InGa2P3 (Pmm2) | r²SCAN | volume: 22 Å³ per atom
hexagonal diamond elemental silicon | LDA | volume: 20 Å³ per atom; vs experiment: Si (Fd-3m): volume 20.02 Å³/atom (diffraction)
BaPt$_{2}$As (#122) | HISS | volume: 28 Å³ per atom
Zr4AuGe (I422) | GGA-PBEsol | volume: 20 Å³ per atom
ordered Hg$_{0.2}$Zn$_{0.8}$Te (#160), +3% uniaxial strain parallel to [1-100] | GGA-PBEsol | volume: 30 Å³ per atom
zirconium disulphide (ZrS$_{2}$) (#186), +3% uniaxial strain parallel to [11-20] | rVV10 | volume: 24 Å³ per atom
HgMg$_{2}$ZnSeTe$_{3}$ (#38) | GGA-PBEsol | volume: 30 Å³ per atom
Ca3Se2Te (P-3m1), at 3 GPa | PET-OMAD-S (machine-learned potential) | volume: 26 Å³ per atom